DFT results

SeTeZr in Immm, at 4.5 GPa by HISS => theoretical electronic band gap 0.00 eV
rock-salt CaO in Fm-3m, -3.6% biaxial strain in the (110) plane by DFT-HSE06 => volume per atom 13.1 Å³/atom; vs lab value: unstrained CaO (Fm-3m): volume 13.92 Å³/atom (300 K, diffraction)